Calculations on β-LuAlB₄ with GGA-PBEsol yield a theoretical band gap of 0.00 eV.

Calculations on the (10-10) face of Ge (space group P6₃/mmc) (10.3 Å slab) with vdW-DF2 (remark: doubtful: the cells may differ in a second way, such as a distortion that only some of them made, so their differences needn't come from the stated change) yield a density of states within about 0.2 eV of the Fermi level of 0.360 states/eV per atom.

Calculations on CoRu₂Al₃ intermetallic (space group P-3m1) with PW91 (remark: doubtful) yield a density of states within about 0.4 eV of the Fermi level of 0.610 states/eV per atom.

Calculations on In_Al (next to 9 Al and 5 Ru) in Ru₂Al₃ intermetallic (space group I4/mmm) (1 in every 27 substituted) with r²SCAN yield a lattice constant a of 3.083 Å, a lattice constant c of 14.40 Å, a mean distance from the doped site to its 14 nearest neighbours of 2.826 Å and a change in volume per atom of 1.194 %.

With GGA-PBE, we obtain for MgAg intermetallic (space group R-3m) a volume of 18.5 Å³ per atom. As measured, MgAg (Pm-3m) has a volume of 16.85 Å³/atom (diffraction).

With PET-OMat-S (machine-learned potential), we obtain for the (10-10) face of wurtzite GaP (13.4 Å slab) a surface energy of 0.65 J/m². Measurements on GaP (F-43m) find a surface energy of 2 J/m² (single crystal, (111) face, indentation bend fracture).

With GGA-PBEsol, we obtain for Sn4In3SbSe10 (space group Pm) a mean distance from Sb to its 6 nearest neighbours of 2.873 Å and a mean distance from In to its 6 nearest neighbours of 2.832 Å.

With GGA-PBE, we obtain for ordered In₀.₅Al₀.₅As (space group Ima2) a lattice constant a of 8.415 Å, a lattice constant b of 8.420 Å and a lattice constant c of 11.90 Å.

With SCAN, we obtain for neutral V_Ca in CaB₆ (calcium boride) (space group Pm-3m) (56-atom cell, B-rich growth conditions) (remark: doubtful: it includes the strain energy of another functional's geometry) a formation energy of 2.04 eV.

With GGA-PBEsol, we obtain for neutral Cᵢ in rocksalt InN (space group Fm-3m) (simulation box of 32 atoms) a largest shift of a host atom of 0.648 Å.

With GGA-PBEsol, we obtain for the (001) surface of Ru (space group Fm-3m) (21.0 Å film) (remark: doubtful: it includes the strain energy of another functional's geometry) a surface energy of 3.39 J/m².

With r²SCAN, we obtain for neutral Fe_Co in FeCoPd intermetallic (space group Imm2) (relative to the pure elements, supercell of 27 atoms) (remark: doubtful: it includes the strain energy of another functional's geometry) a formation energy of -0.09 eV.